Simulation summary

Compound & Space group & System & lab value & Method & Remark & Result \\
\hline
rhombohedral InAu$_4$Sc$_2$Mg & R$\bar{3}$m & (11$\bar{2}$0) facet, thickness t = 11.7 Å & - & SOGGA & - & electronic density of states near the Fermi level (within about 0.2 eV) 0.544 states/eV per atom \\
trigonal ZnCd$_2$Se$_3$ & P3m1 & (11$\bar{2}$0) facet, thickness t = 10.5 Å & - & MACE-MPA-0 (machine-learned potential) & - & surface formation energy 0.2 J m-2 \\
alpha-PbO2-type SnO$_2$ & Pbcn & W-for-Sn substitution (WSn), on 1 of 8 sublattice sites & SnO2 (Pbcn): band gap = 3.74 eV (film, optical transmission) & HISS & doubtful: the cell may not be fully relaxed & computed largest energy gap near the Fermi level 2.990 eV; computed gap between the highest occupied and lowest unoccupied levels 1.723 eV \\
tetragonal PdWNb$_6$ & I4/mmm & (100) facet, thickness t = 4.6 Å & - & PBEsol & - & surface formation energy 2.5 J m-2 \\
InCu3O2 & Cmce & (010) surface, 11.0 Å film & - & HSE06 & - & ionization energy 5.1 eV \\
monoclinic Al$_5$As$_4$Sb & Cm & neutral As vacancy defect (VAs) (site 4 of 4), 50 atoms per supercell & - & r2SCAN & - & total magnetization of the cell 1 Bohr magnetons; largest local spin magnetic moment μ$_{spin}$ 0.132 Bohr magnetons \\
Sc7In & Fm-3m & Lu substituting for Sc (next to 2 In and 10 Sc), 1 in 28 & - & r2SCAN-L & doubtful: it includes the strain energy of another functional's geometry & energy of substitution 0.1 eV \\
tetragonal AlCu$_2$Y$_3$ & P4/mmm & (110) facet, thickness t = 9.7 Å & - & HSE06 & - & work function Φ 3.4 eV \\
tetragonal GaIn$_4$Hf$_2$ & P4/mbm & neutral antisite In on the Hf sublattice (InHf), 28 atoms per supercell & - & PBEsol & - & reflectivity R(λ = 589 nm) 60.94 %; refractive index at 589 nm 3.731; extinction coefficient k at 589 nm 3.978; refractive index at 193 nm 0.707; extinction coefficient k at 193 nm 2.404 \\
orthorhombic Ru$_2$SrNaO$_6$ & Pmc2$_1$ & neutral Sr vacancy defect (VSr), 40 atoms per supercell & - & r2SCAN & - & average displacement of first-nearest-neighbor atoms away from the defect site 0.057 Å; maximum atomic displacement in the host lattice 0.273 Å \\
monoclinic NbHf$_2$Sc$_3$N$_6$ & C2/m & - & - & r2SCAN+D3(BJ) & doubtful: it includes the strain energy of another functional's geometry & heat of formation -2.1 eV/atom \\
monoclinic ZnBa$_2$O$_2$Cl$_2$ & C2/m & neutral Zn vacancy defect (VZn), 28 atoms per supercell & - & HSE06 & doubtful & computed largest energy gap near the Fermi level 2.817 eV \\
hexagonal NbLaSi$_3$ & P6$_3$/mmc & Sr-for-La substitution (SrLa), on 1 of 6 sublattice sites & - & r2SCAN+SOC & - & energy of substitution 1.2 eV \\
Sr2Ag & C2/m & (110) surface, 12.0 Å film & - & r2SCAN & - & work function Φ 2.5 eV \\
hexagonal AuTi$_4$SbN$_2$ & P$\bar{6}$m2 & Pb-for-Sb substitution (PbSb), on 1 of 4 sublattice sites & - & PET-OMAD-S (machine-learned potential) & - & energy of substitution 0.5 eV \\
orthorhombic MoZr$_2$Ge$_6$ & C222 & neutral Mo vacancy defect (VMo), 36 atoms per supercell & - & r2SCAN & - & average displacement of first-nearest-neighbor atoms away from the defect site 0.007 Å; maximum atomic displacement in the host lattice 0.093 Å \\
monoclinic Ti$_2$FeSi$_2$ & C2/m & - & - & r2SCAN+SOC & doubtful: the average over energy may be far from the value at the Fermi level itself, and can even change the other way & electronic density of states near the Fermi level (within about 0.4 eV) 0.593 states/eV per atom \\
tetragonal GaNbZr & P4/nmm & - & - & GAM & doubtful: it includes the strain energy of another functional's geometry & heat of formation -0.4 eV/atom \\
tetragonal Ir$_2$Ta$_2$SrBa & P4mm & - & - & r2SCAN-L & - & electronic density of states near the Fermi level (within about 0.4 eV) 0.825 states/eV per atom \\
hexagonal Cu$_2$Ca$_2$AsSb & P$\bar{6}$m2 & (11$\bar{2}$0) facet, thickness t = 8.6 Å & - & r2SCAN+rVV10 & - & computed min. direct gap 0.799 eV \\
SrLaAuGe & F-43m & - & - & PET-OMat-S (machine-learned potential) & - & lowest zone-center optical phonon frequency (negative if imaginary) 53.13 cm^-1 \\
orthorhombic Cu$_2$V & Cmcm & - & - & PET-OMat-S (machine-learned potential) & - & B$_0$ 136 GPa \\
trigonal CuNiBa$_6$ & P$\bar{3}$1c & (11$\bar{2}$0) facet, thickness t = 7.6 Å & - & r2SCAN & - & electronic density of states near the Fermi level (within about 0.2 eV) 1.007 states/eV per atom \\
trigonal NbAlCN & P3m1 & (11$\bar{2}$0) facet, thickness t = 9.7 Å & - & LDA & - & work function Φ 3.8 eV \\